First-principles data

When TiO2 (I41/amd) is measured, the volume is 11.37 Å³/atom (298 K, diffraction). anatase (titania) was studied in PBEsol, where its atomic volume equals 11 Å^3/atom.
Within PET-MAD-S 1.6 (machine-learned potential), SrPdCl6 (R-3m) (remark: doubtful: it relaxed to a cell whose proportions differ from the given one's by over 8%) is found to have an atomic volume of 30 Å^3/atom.
Within PBEsol, Hf3Zr2TiPd6 (Cmm2) is found to have an atomic volume of 17 Å^3/atom.
Zn7S5Se2 (R-3m) (P = 4 GPa) was studied in MACE-MPA-0 (machine-learned potential), where its atomic volume equals 17 Å^3/atom.
Within r2SCAN, MgBeSe2 (P3m1) is found to have an atomic volume of 22 Å^3/atom.
Mn23Si6 (Fm-3m) (P = 1.5 GPa) was studied in SevenNet-l3i5 (machine-learned potential), where its atomic volume equals 12 Å^3/atom.
Zn4TaNbO9 (P3c1) was studied in r2SCAN, where its atomic volume equals 11 Å^3/atom.
Within PET-OMat-S+D3(BJ) (machine-learned potential), AgZnCdTlS4 (C2) is found to have an atomic volume of 24 Å^3/atom.
Experiment gives PtGe (Pnma) a volume of 16.08 Å³/atom (diffraction). Within OFR2, platinum monogermanide (PtGe) (P63/mmc) is found to have an atomic volume of 17 Å^3/atom.
Experimentally, unstrained NiO (Fm-3m) has a volume of 9.08 Å³/atom (diffraction). NiO (Fm-3m) (-0.8% biaxial strain in the (001) plane) was studied in PBEsol (remark: not the ground state; doubtful), where its atomic volume equals 9 Å^3/atom.
Measurements on unstrained Sb2AsS2 (C2/m) find a volume of 24.04 Å³/atom (diffraction). Within rVV10, Sb2AsS2 (C2/m) (under biaxial strain of +3% in the (100) plane) is found to have an atomic volume of 27 Å^3/atom.
MnFe3Ni3 (R3m) was studied in PBEsol (remark: doubtful), where its atomic volume equals 10 Å^3/atom.